LiEuPSe4 (Ama2) / r²SCAN+D3 / μ_spin(Eu): 6.83 μB
karrooite (MgTi2O5) / vdW-DF3-opt2 / bulk modulus K: 169 GPa; vs expt.: bulk modulus = 158 GPa (karrooite, pseudobrookite type, disordered cations, isothermal, K' fixed at 4, high-pressure X-ray diffraction)
hcp Zn (P6_3/mmc, no. 194) / r²SCAN+rVV10 (remark: without LO-TO splitting) / highest Γ-point phonon frequency: 163 cm^-1; vs expt.: highest zone-centre phonon = 152 cm⁻¹ (hcp, 80 K, Γ3+ mode)
D024 ZrPd3 (P6_3/mmc, no. 194) / hybrid DFT (HSE06) / formation energy: -0.97 eV per atom; vs expt.: formation enthalpy = -337.6 kJ/mol, or -0.8747 eV/atom (powder, direct synthesis calorimetry)
lacunar spinel GaV4Se8 (F-43m, no. 216) / PBE0 / average volume per atom: 21.2 Å^3/atom; vs expt.: volume = 20.02 Å³/atom (diffraction)
SrBi2O6 (P-31m, no. 162) / PBE0 / formation energy: -1.33 eV per atom
Ta5Ge3 (I4/mcm, no. 140) / DFT (LDA) / formation energy: -0.43 eV per atom
AlO(OH) (Pmn21) / vdW-DF3-opt2 / elastic stiffness c33: 354 GPa / elastic stiffness c44: 172 GPa / elastic stiffness c66: 128 GPa